{"compound": "rhombohedral Ti7C3N4", "space_group": "R3m, rhombohedral", "system": "biaxially strained by +1.5% in the (11-20) plane", "method": "r2SCAN", "atomic volume [Å³/atom]": 10}
{"compound": "tetragonal Pb3ZrTi2O9", "space_group": "P4mm, tetragonal", "method": "PBE", "atomic volume [Å³/atom]": 14}
{"compound": "NbMoS4", "space_group": "P-6m2", "method": "GFN1-xTB (tight binding)", "atomic volume [Å³/atom]": 17}
{"compound": "orthorhombic V3Mn", "space_group": "Cmmm, orthorhombic", "system": "+2.4% strain applied along the [001] axis", "method": "PBE+rVV10L", "atomic volume [Å³/atom]": 13}
{"compound": "PtAgCu2", "space_group": "Pmm2", "method": "PBEsol", "atomic volume [Å³/atom]": 14}
{"compound": "rhombohedral ScInO3", "space_group": "R3c, rhombohedral", "method": "r²SCAN+D3(BJ)-ATM", "atomic volume [Å³/atom]": 12}
{"compound": "SC16 GaAs", "space_group": "Pa-3, cubic", "system": "external pressure of 1 GPa", "method": "Tersoff (force field)", "atomic volume [Å³/atom]": 21, "experiment": "GaAs (F-43m) at ambient pressure: volume = 22.59 Å³/atom (diffraction)"}
{"compound": "orthorhombic PdCoSi2", "space_group": "Pmc21, orthorhombic", "method": "PBE", "atomic volume [Å³/atom]": 13}
{"compound": "cubic LiRuIn2", "space_group": "Fm-3m, cubic", "system": "biaxially strained by +1.5% in the (110) plane", "method": "PBE", "atomic volume [Å³/atom]": 18, "experiment": "unstrained LiRuIn2 (Fm-3m): volume = 16.69 Å³/atom (diffraction)"}
{"compound": "hexagonal Cd2ZnTe3", "space_group": "P63mc, hexagonal", "method": "MACE-MPA-0 (machine-learned potential)", "atomic volume [Å³/atom]": 34}
{"compound": "CsTe2S6", "space_group": "R-3m", "method": "PBEsol", "atomic volume [Å³/atom]": 30}
{"compound": "orthorhombic GeSi2O6", "space_group": "C222, orthorhombic", "system": "+1.6% strain applied along the [001] axis", "method": "PET-OMat-S (machine-learned potential)", "atomic volume [Å³/atom]": 15}
{"compound": "Cd3HgZn2S6", "space_group": "Cm", "method": "Stillinger-Weber (force field)", "atomic volume [Å³/atom]": 23}
{"compound": "orthorhombic Pt3In3Sn2", "space_group": "Pmm2, orthorhombic", "system": "biaxially strained by -1% in the (100) plane", "method": "PBE", "remark": "doubtful: the k-mesh, or the interpolation on it, may be too coarse", "atomic volume [Å³/atom]": 23}
{"compound": "CsBa2PCl2", "space_group": "P-6m2", "method": "PET-OMat-S (machine-learned potential)", "atomic volume [Å³/atom]": 38}
{"compound": "Pb2ZnS2Te", "space_group": "I4mm", "system": "at 4.5 GPa", "method": "PET-OMAD-S (machine-learned potential)", "atomic volume [Å³/atom]": 25}